SnGeO4 [Pmn21, orthorhombic], (001)-plane biaxial strain: -1.6% | DFT-PBE | cell volume per atom: 11.0 Å3/atom
Pd3Ga7 [Im-3m, cubic] | DFT-PBEsol | cell volume per atom: 16.7 Å3/atom
TaW4Ge3Si7 [Cm, monoclinic] | PET-OMat-S (machine-learned potential) | cell volume per atom: 14.4 Å3/atom
rutile MgF2 [P42/mnm], -0.5% biaxial strain in the (001) plane | DFT (LDA) | cell volume per atom: 10.6 Å3/atom; vs lab value: unstrained MgF2 (P42/mnm): volume = 10.88 Å³/atom (diffraction)
LaMn5Co2O12 [C2/m] | PBE+U | cell volume per atom: 10.6 Å3/atom
orthorhombic CrVO4, -0.5% uniaxial strain parallel to [001] | DFT-PBE | cell volume per atom: 11.8 Å3/atom; vs lab value: unstrained CrVO4 (Cmcm): volume = 11.38 Å³/atom (diffraction)
TiNbCN [R3m, rhombohedral] | DFT (LDA) | cell volume per atom: 10.1 Å3/atom
GaAlN2 [P3m1, trigonal] | DFT-PBE | cell volume per atom: 11.2 Å3/atom
MgZn4O5 [R3m, rhombohedral], (0001)-plane biaxial strain: +3% | MACE-MPA-0 (machine-learned potential) | cell volume per atom: 12.9 Å3/atom
ZnPbSSe [P3m1, trigonal] | DFT (LDA) | cell volume per atom: 27.4 Å3/atom
Ta5NbN3 [Cm, monoclinic], (001)-plane biaxial strain: +2% | PET-MAD-S 1.6 (machine-learned potential) | cell volume per atom: 13.6 Å3/atom
LaLuTa2O8 [C2], -1% biaxial strain in the (001) plane | DFT-PBE | cell volume per atom: 12.9 Å3/atom